Simulation summary

At the r²SCAN+U level, BaNiOsO6 [P312] shows a volume of 14.8 Å³ per atom.

According to r²SCAN, KSrOsTcO6 [F-43m] has a volume of 12.1 Å³ per atom.

At the r²SCAN level, PrCuGa [Imm2] shows a volume of 20.8 Å³ per atom.

According to r²SCAN+U, Mg2FeTcO6 [R3] has a volume of 10.3 Å³ per atom.

According to r²SCAN+rVV10, Ra4Ba2Au3As3 [P-3m1] has a volume of 32.7 Å³ per atom.

According to r²SCAN, Rb2NaInF6 [Fm-3m] has a volume of 16.2 Å³ per atom.

As measured, VF2 (P42/mnm) has a volume of 12.44 Å³/atom (diffraction). According to r²SCAN+U+rVV10, VF2 [Pbcn] has a volume of 12.2 Å³ per atom.

According to GGA-PBE, Mn2Al [P6/mmm] has a volume of 13.0 Å³ per atom.